AM05 run on TiSiC2 (P63mc) finished: calculated direct gap Eg,dir = 1.177 eV
HSE06 run on CuPt-ordered In2PAs, (11-20) slab, 8.4 Å film finished: calculated direct gap Eg,dir = 1.725 eV
HSE06 run on InTe (P63/mmc), sheet, 1 layer finished: calculated direct gap Eg,dir = 2.324 eV [measured: InTe (P63/mmc): band gap = 1.8 eV (film, 2 layers, scanning tunnelling spectroscopy)]
HSE06@PBE run on CaAsTe3 (R-3), sheet, 2 layers finished: calculated direct gap Eg,dir = 1.406 eV
HSE06@PBE run on Y3C2Br (P-3m1), (11-20) slab, 7.2 Å film finished: calculated direct gap Eg,dir = 1.118 eV
PBE run on wurtzite AgBr (P6_3mc) finished: calculated direct gap Eg,dir = 1.057 eV [measured: AgBr (phase not stated): smallest direct gap = 4.44 eV (4.2 K, exciton peak plus binding energy, optical absorption)]
HSE06 run on Al4P3As (R3m), (11-20) slab, 5.9 Å film finished: calculated direct gap Eg,dir = 1.039 eV
HSE06@PBE run on monoclinic HfO2 (P21/c) finished: calculated direct gap Eg,dir = 5.949 eV [measured: smallest direct gap = 5.61 eV (monoclinic, powder, 300 K, diffuse reflectance)]